Simulation summary

DFT-PBEsol gives MoCu₃ (P6₃/mmc) (on the lattice of MoIr3) a ρ(300 K) of 76.9 μΩ-cm.
PET-OMAD-S+D3(BJ) (machine-learned potential) predicts that aurous cyanide (P6mm) (remark: doubtful: it relaxed to a cell whose proportions differ from the given one's by over 8%; without LO-TO splitting) has an ω_max(Γ) of 2252 cm-1. Experiment gives it a highest zone-centre phonon of 2236 cm⁻¹ (powder, infrared spectroscopy).
DFT-PBEsol predicts that CuCo₃Pt₂ (P2/m) (remark: without LO-TO splitting) has an ω_max(Γ) of 272 cm-1.
DFT-HSE06 gives Cu₂ZnBr₄ (P-42m) (at 1.5 GPa) a calculated E_g of 2.81 eV.
DFT-r2SCAN gives Lu₂MnCo₂ (Immm) (remark: doubtful) a polycrystalline shear modulus in the Voigt-Reuss-Hill approximation of 32.30 GPa, a Young's modulus (Voigt–Reuss–Hill average) of 86.67 GPa, a Poisson's ratio (Hill) of 0.342, a longitudinal sound velocity v_l (polycrystalline) of 3.668 km/s, a speed of sound (shear waves, polycrystal) of 1.799 km/s and a θ_D from the mean sound velocity of 232.2 K.
rSCAN predicts that NaCl-type cadmium(II) sulfide (+0.5% biaxial strain in the (110) plane) has a calculated lowest direct band-gap energy E_dir of 2.074 eV. Measurements on unstrained CdS (P63mc) find a band gap of 2.42 eV.
DFT-r2SCAN predicts that Ag₄ZrTe₃S (Cm) (remark: without LO-TO splitting) has an ω_max(Γ) of 357 cm-1.
Tersoff (force field) gives GeSi₅ (P3m1) (at 1.5 GPa) an average volume per atom of 20.1 A^3/atom.
DFT-PBEsol gives Cu₂HgSnSSe₃ (Cm) a polycrystalline shear modulus in the Voigt-Reuss-Hill approximation of 21.83 GPa, a Young's modulus (Voigt–Reuss–Hill average) of 58.92 GPa, a highest zone-center phonon frequency of the computed cell of 302.7 cm-1, a Poisson's ratio (Hill) of 0.349, a longitudinal sound velocity v_l (polycrystalline) of 3.844 km/s and a speed of sound (shear waves, polycrystal) of 1.849 km/s.
DFT-HSE06 gives CdHg2Mn2O5 (R3m) (remark: doubtful: it includes the strain energy of another functional's geometry) a ΔH_f of -0.96 eV/atom.
DFT-r2SCAN gives InGa₅N₃As₃ (P3m1) an electronic DOS in a window of about ±0.4 eV centered on the Fermi energy of 0.127 states/eV per atom.
DFT-r2SCAN predicts that 15R-zinc(II) sulfide (+0.8% biaxial strain in the (0001) plane) has an energy relative to the unstrained structure of 1.238 meV/atom and an average in-plane stress (tensile positive) of 1.254 GPa.
DFT-PBEsol predicts that MgCdZn₂Te₄ (Cm) (remark: doubtful) has a static ε_r of 10.7.
DFT-r2SCAN predicts that β-BaHfP₂O₈ has a static ε_r of 12.2.
DFT (LDA) predicts that TaRuRhNi (Pmmm) has an average volume per atom of 13.3 A^3/atom.
PBEsol+D3 gives Ca₂InCuP₂ (P-6m2) a ΔH_f of -0.56 eV/atom.
rVV10 gives GeSc₄STe₆ (P-3m1) (remark: without LO-TO splitting) an ω_max(Γ) of 255 cm-1.
PET-OMAD-S+D3(BJ) (machine-learned potential) predicts that Ga₂TeSe (Pm) has a bulk modulus B of 35 GPa.
B3LYP gives Hg₃Te₂I₂ (I2₁3) a calculated lowest direct band-gap energy E_dir of 2.848 eV. Measurements on Hg3Te2I2 (C2/c) find a band gap of 1.93 eV.
SG4 gives MgAg₂GeS₄ (I-4) (remark: doubtful: it includes the strain energy of another functional's geometry) a ΔH_f of -0.48 eV/atom.
DFT-PBEsol predicts that Ag3In3TeSe5 (Cm) has a density of 7.340 g/cc, a mean nearest-neighbor separation of 2.743 Å, a unit-cell edge length a of 6.908 Å, a b-axis lattice constant of 11.96 Å, a cell length c of 6.924 Å and a lattice parameter β (conventional cell) of 109.7 °.
DFT-HSE06 predicts that orthorhombic PtSi (Pnma) (+3% biaxial strain in the (100) plane, other dimensions held) has a calculated E_g of 0.00 eV. Experiment gives unstrained PtSi (B31, Pnma) a band gap of 0 eV (a metal, no gap).
DFT-PBEsol predicts that MgZn₂CdS₂Se₂ (Pm) has a static ε_r of 9.2.
M08-HX predicts that wurtzite-derived zinc antimony nitride has a calculated lowest direct band-gap energy E_dir of 4.549 eV. Experiment gives Zn2SbN3 (alloy, P63mc) a band gap of 1.55 eV (film, 4.25 K, near-band-edge photoluminescence).
DFT-r2SCAN predicts that KNbTe₂ (P-6m2) has a hole effective mass (harmonic mean over directions) of 0.802 m_e.
AM05 predicts that KLiMg₂Bi₂ (P4mm) has an average volume per atom of 31.5 A^3/atom.
DFT-PBEsol predicts that Ca2VO4 (I4/mmm) has an average volume per atom of 11.6 A^3/atom.
DFT-PBEsol gives PbBi₂TiO₆ (R3) (remark: without LO-TO splitting) an ω_max(Γ) of 605 cm-1.
SevenNet-l3i5 (machine-learned potential) gives Zr₃N₂O₃ (Cmcm) a ΔH_f of -2.56 eV/atom.
r2SCAN+D3(BJ)-ATM predicts that ScAgTe₂ (P-42₁m) has an average volume per atom of 26.4 A^3/atom.
PBEsol+DMFT predicts that MoGeSi (P-62m) has a calculated E_g of 0.00 eV.
DFT-r2SCAN gives Ba₆NaCd₂In₃ (Immm) (+2% biaxial strain in the (010) plane, other dimensions held) an electronic DOS in a window of about ±0.4 eV centered on the Fermi energy of 0.806 states/eV per atom, an energy relative to the unstrained structure of 4.756 meV/atom and an average in-plane stress (tensile positive) of 0.885 GPa.